DFT results

Formula & Space group & Case & Theory & Remark & Volume [Å³ per atom] & lab value \\
\hline
CsCl-type TiAu & - & - & PBEsol & - & 16.8 & volume = 17.23 Å³/atom (diffraction) \\
In5P2As2Sb & Imm2 & under biaxial strain of +1.5% in the (001) plane & LDA & - & 27.9 & - \\
trigonal Te & P3121 & +1% biaxial strain in the (0001) plane & PBE & - & 35.5 & unstrained Te (P3121): volume = 33.99 Å³/atom (diffraction) \\
Rb2LiSbI6 & Fm-3m & - & LDA & - & 37.6 & - \\
HgZn3S2Se2 & Cm & -0.75% [100] uniaxial strain & r²SCAN & - & 22.5 & - \\
GaSb & Cmcm & - & PBEsol & - & 22.6 & - \\
B2NP & P-6m2 & - & GFN1-xTB (tight binding) & doubtful: it relaxed to a cell whose proportions differ from the given one's by over 8% & 11.7 & - \\
ordered Sn0.2Ge0.2Si0.6 & R3m & under biaxial strain of -1% in the (0001) plane & PBE & - & 23.7 & - \\
Ga3AlN2P2 & Cmm2 & - & MACE-MPA-0 (machine-learned potential) & - & 15.7 & - \\
Al3AsSb2 & P3m1 & - & PET-OMat-S (machine-learned potential) & - & 28.0 & - \\
quartz-type AlAsO4 & - & - & PBEsol & - & 13.9 & volume = 13.66 Å³/atom (diffraction) \\
InGaAl2O6 & R3 & - & SevenNet-l3i5 (machine-learned potential) & - & 10.1 & - \\
Sb2Se3 & Pnma & +3% [010] uniaxial strain & MACE-MPA-0+D3(BJ) (machine-learned potential) & - & 27.6 & unstrained Sb2Se3 (Pnma): volume = 27.09 Å³/atom (diffraction) \\
FeVO3 & R3c & under biaxial strain of +1.5% in the (0001) plane & PBEsol & doubtful & 9.8 & - \\
NbW2Al & Fm-3m & - & optB88-vdW & - & 16.4 & - \\
Cd3B2Ge3C2 & P-6m2 & P = 3 GPa & PBEsol & - & 14.8 & - \\
KLiSbNbO6 & R3 & - & r²SCAN & - & 12.0 & - \\
ScTaSnAs & Pmmn & - & PBEsol & - & 20.4 & - \\
Mg2LaNi9 & R-3m & +1% biaxial strain in the (0001) plane & PET-OMat-S (machine-learned potential) & - & 13.8 & - \\
WC-type CrC & P-6m2 & - & PBEsol & - & 8.0 & - \\
ordered Ta0.25Nb0.75N & Pmm2 & under biaxial strain of -1.5% in the (001) plane & PET-MAD-S 1.6 (machine-learned potential) & - & 10.4 & - \\
Cs2FI & R-3m & at 1.5 GPa & MACE-MPA-0 (machine-learned potential) & - & 37.6 & - \\
CdHgPBr & Pmm2 & +1% [010] uniaxial strain & MACE-MPA-0 (machine-learned potential) & - & 31.1 & - \\
Lu2F3Cl3 & P-6m2 & - & r2SCAN+rVV10 & - & 16.1 & - \\